C3H14FInN2O6P2 (P-1): theory against experiment

### Volume
| source | value | notes |
|---|---|---|
| r²SCAN+rVV10 | 8.83 Å³/atom | calculated |
| measured | 9.14 Å³/atom | 293 K, diffraction |